DFT results

BeZnS₂ [P-4m2]
functional: HSE03
theoretical E_g^dir: 3.948 eV

CdCl2-type cadmium bromide, [11-20] axis strained uniaxially by +3%
functional: PBE+D3(BJ)
lowest zone-centre optic mode frequency (negative when imaginary): 74.56 cm⁻¹
κ_l,avg (300 K): 1.421 W m-1 K-1
phonon thermal conductivity perpendicular to the c-axis at 300 K: 1.833 W m-1 K-1
c-axis component of the lattice thermal conductivity tensor at 300 K: 0.598 W m-1 K-1
average κ_L at 300 K (isotopically pure): 1.425 W m-1 K-1

B2 ScCu
functional: PET-OMAD-S (machine-learned potential)
polycrystalline P-wave velocity: 5.152 km s⁻¹
isotropic aggregate V_S: 2.734 km s⁻¹
Debye characteristic temperature from elastic data: 357.0 K

wurtzite magnesium selenide, (0001)-plane biaxial strain: +2%
functional: PBE0@PBE
theoretical band gap: 4.00 eV
observed: unstrained MgSe (zinc blende, F-43m): band gap 4.05 eV (300 K)

InBP₂ [P3m1]
functional: DFT-PBEsol
enthalpy of formation: 0.15 eV atom⁻¹

O3-NaCoO2 [R-3m], at 7.5 GPa
functional: DFT-PBEsol
lowest zone-centre optic mode frequency (negative when imaginary): 225.2 cm⁻¹
κ_l,avg (300 K): 46.49 W m-1 K-1
phonon thermal conductivity perpendicular to the c-axis at 300 K: 60.38 W m-1 K-1
c-axis component of the lattice thermal conductivity tensor at 300 K: 18.69 W m-1 K-1
average κ_L at 300 K (isotopically pure): 46.52 W m-1 K-1
observed: NaCoO2 (R-3m) at ambient pressure: thermal conductivity 37 W/(m K) (in the basal plane, 300 K)

ordered Sc₀.₅In₀.₅N [P4/mmm], +1.2% shear deformation between [001] and [110]
functional: DFT-PBEsol
mean nearest-neighbour (NN) spacing: 2.272 angstrom
minimum first-shell coordination distance d_min of In: 2.272 angstrom
largest In–ligand distance in the first coordination shell: 2.300 angstrom

InGaN2 [R3m], +1% uniaxial strain along [0001], other dimensions held
functional: PET-OMAD-S (machine-learned potential)
energy difference ΔE with respect to the unstrained lattice: 1.271 meV per atom
axial stress under uniaxial loading (tensile positive): 3.001 GPa

lithium niobite (LiNbO₂), under an applied pressure of 16 GPa
functional: DFT (r2SCAN)
theoretical E_g^dir: 1.886 eV

CdZn₂SeTe₂ [I-4m2]
functional: DFT-PBEsol
orientationally averaged effective hole mass (harmonic average): 0.160 mₑ
Voigt–Reuss–Hill shear modulus: 20.61 GPa
modulus of elasticity (Hill average): 54.49 GPa
elastic tensor component C11: 83.86 GPa
elastic tensor component C12: 26.61 GPa

ordered Ge₀.₅Si₀.₅C [P-6m2], -3% [1-100] uniaxial strain, lateral dimensions fixed
functional: hybrid DFT (HSE06)
theoretical band gap: 2.26 eV

ZnS [P63/mmc]
functional: hybrid DFT (HSE06)
theoretical E_g^dir: 3.149 eV
observed: ZnS (sphalerite, F-43m): band gap 3.6 eV (at Γ)